In experiments on AgI (phase not stated), the cohesive energy is 2.3 eV per atom. With diffusion Monte Carlo on cohesion (with LDA's fixed nodes), we obtain for zinc blende AgI a cohesive energy by diffusion Monte Carlo of 2.41 eV per atom.
With r²SCAN, we obtain for tetragonal VNi<sub>9</sub>Sn<sub>2</sub> (P4/mmm, #123) a bulk modulus of 201 GPa.
With r²SCAN, we obtain for cubic CrOs<sub>3</sub> (Pm-3m, #221) a density of 18.88 g/cm³, a cohesive energy of 6.81 eV/atom and a states at Fermi level of 0.861 per eV per atom.
Calculations on orthorhombic BaAlF<sub>5</sub> (P2<sub>1</sub>2<sub>1</sub>2<sub>1</sub>, #19) (start: HSE06) with derived from G₀W₀@HSE06 yield a widening of HSE06's gap by G0W0 of 2.94 eV.
Calculations on the (100) triclinic Fe<sub>7</sub>Al<sub>12</sub> surface (P-1, #2) with r²SCAN yield a surface energy of 1.7 J/m².
With HSE06 with spin-orbit coupling, we obtain for trigonal ZnHfN<sub>2</sub> (P3m1, #156) an excess of the least direct gap over the band gap with spin-orbit coupling in HSE06 of 0.38 eV.
Calculations on monoclinic CaInO<sub>2</sub>Cl (C2/m, #12) with AFQMC on cohesion (against r2SCAN) yield a correction by AFQMC to the cohesive energy of -0.03 eV per atom.
With r²SCAN, we obtain for tetragonal Ra<sub>4</sub>Nb<sub>4</sub>O<sub>11</sub> (P4/mmm, #123) a net magnetic moment of 0.0 μB per atom.
With r²SCAN, we obtain for monoclinic CaLaC (C2/m, #12) (remark: the magnetic order is undecided) a largest atomic moment of 0.10 μB, a magnetisation of 0.07 T and a size of the spin polarisation at Fermi level of 18 %.
Calculations on orthorhombic BaPd<sub>2</sub>In (Pmmn, #59) with r²SCAN yield a net magnetic moment of 0.0 μB per atom.
With r2SCAN+U, we obtain for monoclinic LuMoO<sub>4</sub> (C2/c, #15) a volume of 12 Å³ per atom.
Calculations on orthorhombic Mn<sub>3</sub>Co<sub>3</sub>Ga<sub>2</sub> (Pmmm, #47) with r²SCAN yield a bulk modulus of 103 GPa.
With HSE, we obtain for rhombohedral Ca<sub>4</sub>CdS<sub>5</sub> (R3m, #160) a theoretical band gap of 3.0 eV.
Calculations on defect chalcopyrite ZnGa<sub>2</sub>Se<sub>4</sub> (I-4, #82) with derived from r2SCAN and from the RPA on formation and cohesion (on r2SCAN's orbitals) yield an excess of the RPA's formation energy over the functional's of -0.03 eV per atom.
With r2SCAN+rVV10, we obtain for the (001) surface of CaCdZn2Te4 (I-42m) a surface energy of 0.4 J/m².
Calculations on monoclinic Na<sub>2</sub>Sb<sub>2</sub>(C<sub>2</sub>O<sub>4</sub>)F<sub>6</sub> (C2/c, #15) with r²SCAN yield a net magnetic moment of 0.0 μB per atom.
Calculations on monoclinic GaRuO<sub>4</sub> (P2/c, #13) with r²SCAN yield a shear modulus of 106 GPa and a Young's modulus of 274 GPa.
Calculations on orthorhombic GeSeS (I2<sub>1</sub>2<sub>1</sub>2<sub>1</sub>, #24) with r²SCAN yield a net magnetic moment of 0.0 μB per atom.
As measured, Co2Sn (P63/mmc) has a volume of 12.62 Å³/atom (diffraction). With r²SCAN, we obtain for orthorhombic Co<sub>2</sub>Sn (Cmcm, #63) a volume of 14 Å³ per atom.
Calculations on the (110) surface of CeRh2B2C (I4/mmm) with r²SCAN yield a work function of 3.4 eV.
Calculations on Mn2FeCr3O8 (R-3m) (temperature: 300) with r2SCAN+U yield a share of the heat-carrying phonons' scattering that is by four-phonon collisions at 300 K by the Boltzmann equation in r2SCAN+U of 5.2 % and a free path beyond which half of the heat is carried at 300 K by the Boltzmann equation in r2SCAN+U of 146.8 nm.
With r²SCAN, we obtain for Nb3Ga2C (P4132) a shear modulus of 114 GPa and a Young's modulus of 287 GPa.
With r²SCAN, we obtain for orthorhombic FeCo<sub>3</sub>Ge (Cmcm, #63) a largest atomic moment of 3.02 μB, a magnetisation of 1.54 T, a size of the spin polarisation at Fermi level of 37 % and a lead of parallel spins over the best other order of 111 meV per magnetic atom.
With r2SCAN+rVV10, we obtain for As2S5 (Fdd2) a net magnetic moment of 0.0 μB per atom.